Computed values

In experiments on undoped Cu1 Nb1 O3 (C2/m), the band gap is 1.89 eV (powder, diffuse reflectance). We ran evGW@r²SCAN on substitutional Ag on the Cu site in Cu1 Nb1 O3 (P-1) (sublattice concentration 1/6) and found that its computed largest spacing between adjacent energy levels near the Fermi level is 2.384 eV and its computed gap between the highest occupied and lowest unoccupied levels is 2.384 eV.